rMS-RPBEl predicts that a Pb substitutional on Si (PbSi) in SiO$_{2}$ (No. 122) (1 in 16) has a calculated E$_{LUMO}$ − E$_{HOMO}$ of 3.266 eV.
r²SCAN gives a Cd substitutional on Ag (CdAg) in Ag$_{2}$HgO$_{4}$ (No. 88) (1 in 8) (remark: doubtful) a calculated largest energy gap near the Fermi level of 0.533 eV.
PET-OMat-S (machine-learned potential) gives a (100) slab of Zr$_{3}$FeCu (No. 12) (3.9 Å film) (remark: doubtful) a surface energy γ of 1.52 J/m^2.
MACE-MPA-0 (machine-learned potential) predicts that NaAg3ZrSeS3 (R3m) has a G$_{Hill}$ of 12.60 GPa, a Young's modulus (Voigt–Reuss–Hill average) of 33.37 GPa, a max. Γ phonon freq. (computed cell) of 342.9 1/cm, an enthalpy of mixing ΔH$_{mix}$ from the P-43m end members NaAg$_{3}$ZrSe$_{4}$ and NaAg$_{3}$ZrS$_{4}$ of -0.673 meV per atom, a ν$_{VRH}$ of 0.325 and a longitudinal sound velocity v$_{l}$ (polycrystalline) of 3.382 km s⁻¹.
r²SCAN gives a (100) slab of MgZnS$_{2}$ (No. 31) (11.7 Å film) a conduction band minimum below the vacuum level of 2.95 eV.
r²SCAN gives a (001) slab of BaCuBSe$_{3}$ (No. 12) (14.1 Å film) a conduction band minimum below the vacuum level of 3.37 eV.
PBEsol predicts that a (100) slab of Cs$_{2}$PdHgCl$_{6}$ (No. 139) (11.1 Å film) has a surface energy γ of 0.17 J/m^2.
PET-OMat-S (machine-learned potential) predicts that Pb substituting for Ga (5-fold site) in EuCuGa3 (I4mm) (1 in 15) (remark: not the ground state) has a substitution energy of 0.77 eV.
r²SCAN gives a (10-10)-oriented film of ScPtSn (about 8 Å thick, with Pd for the outermost Pt) an electronic density of states near the Fermi level (within about 0.2 eV) of 0.764 states/eV per atom.
r2SCAN+rVV10 predicts that ScInS$_{3}$ (No. 11) has a mean atomic volume of 24.5 Å^3/atom.
HISS predicts that a neutral N-site vacancy (VN) (site 1 of 5) in Ta5WCN5 (Pm, No. 6) (cell size N_atoms = 24) has an electronic density of states near the Fermi level (within about 0.4 eV) of 0.166 states/eV per atom.
r²SCAN predicts that a neutral Sb-site vacancy (VSb) (4-fold site) in La$_{2}$ZrRh$_{4}$Sb$_{3}$ (No. 115) (30-atom cell, from the pure elements) has a defect formation enthalpy ΔH$_{f}$ of 4.17 eV.
PBEsol+DMFT gives a S substitutional on Ni (SNi) (site 1 of 2) in BaNi$_{4}$O$_{8}$ (No. 166) (1 in 8) a largest persistent d-electron local moment in the paramagnet of 1.638 μ_B and a largest instantaneous d-shell magnetic moment of 1.749 μ_B.
PBEsol predicts that a (11-20)-oriented film of KYbS$_{2}$ (about 8 Å thick) has a unit-cell parameter a of 6.846 Å, a length of lattice vector b of 7.584 Å, a mean nearest-neighbor separation of 2.734 Å and a vertical distance between the top and bottom atoms of 6.235 Å.
PBEsol+SOC predicts that a (001) slab of NdCoGe$_{2}$ (No. 63) (4.1 Å film) has a vacuum work function of 3.64 eV.
r2SCAN+SOC gives the (100) surface of V7Pt (I4/mmm) (8.4 Å film) a vacuum work function of 4.76 eV.
HSE06 gives RbNiBr$_{3}$ (No. 194) (remark: not the ground state) a mean atomic volume of 30.4 Å^3/atom. Experimentally, it has a volume of 28.40 Å³/atom (diffraction).
HISS predicts that a (110) slab of ThSi2-type YSi$_{2}$ (No. 141) (11.1 Å film) (remark: doubtful: it includes the strain energy of another functional's geometry) has a surface energy γ of 0.74 J/m^2.
HISS gives neutral Te on the Ni site (TeNi) in NiTeO$_{2}$ (No. 166) (32-atom cell) (remark: doubtful) a cell spin magnetic moment of 1.291 μ_B.
HSE12 gives the (110) surface of Mg4Ga2N (I41/amd) (4.5 Å film) (remark: doubtful) a vacuum work function of 3.79 eV.
PBEsol gives a (100) slab of Sn$_{4}$PSe$_{3}$ (No. 139) (14.5 Å film) a surface energy γ of 0.29 J/m^2.
rVV10 gives PdSeS (P3m1) a mean atomic volume of 19.5 Å^3/atom.
SevenNet-l3i5 (machine-learned potential) predicts that RhTeS$_{2}$ (No. 166) has an elastic modulus C$_{11}$ of 94.09 GPa, an elastic modulus C$_{12}$ of 65.52 GPa, an elastic modulus C$_{13}$ of 78.74 GPa, an elastic modulus C$_{33}$ of 269.5 GPa and an elastic modulus C$_{44}$ of -4.19 GPa.
PET-OMat-S+D3(BJ) (machine-learned potential) gives neutral Y on the Sc site (YSc) (site 1 of 3) in YScN$_{2}$ (No. 5) (36-atom cell, from the pure elements) a defect formation enthalpy ΔH$_{f}$ of 0.42 eV.
AM05 gives a neutral Mo-site vacancy (VMo) in WMoGe$_{2}$Si$_{2}$ (No. 38) (36-atom cell) an electronic density of states near the Fermi level (within about 0.4 eV) of 0.170 states/eV per atom.
vdW-DF3-opt1 predicts that HfTa$_{2}$Ge$_{2}$ (No. 127) has an electronic density of states near the Fermi level (within about 0.2 eV) of 0.263 states/eV per atom.
r2SCAN+D3(BJ) gives an I substitutional on Te (ITe) (site 3 of 7) in Bi$_{3}$Sb$_{3}$Se$_{2}$Te$_{7}$ (No. 156) (1 in 21) a calculated largest energy gap near the Fermi level of 0.335 eV and a calculated E$_{LUMO}$ − E$_{HOMO}$ of 0.000 eV.
r2SCAN+rVV10 gives a (11-20) slab of Y$_{2}$SiSe (No. 166) (6.1 Å film) a surface energy γ of 1.57 J/m^2.
HSE06 gives the (100) surface of MnZn2N3 (Cmc21) (9.4 Å film) (remark: not the ground state; doubtful) a calculated bandgap energy of 1.16 eV.
PBEsol predicts that the (100) surface of MgMnCu2S4 (I-42m) (8.0 Å film) has a surface energy γ of 0.87 J/m^2.
LDA predicts that Bi$_{2}$S$_{2}$Se (No. 71) (remark: doubtful) has a harmonic mean of the directional hole effective masses of 0.246 m0.
HSE06 predicts that neutral Lu on the Ba site (LuBa) (site 2 of 2) in Ba$_{2}$LuInSe$_{5}$ (No. 4) (36-atom cell, from the pure elements) has a defect formation enthalpy ΔH$_{f}$ of 2.07 eV.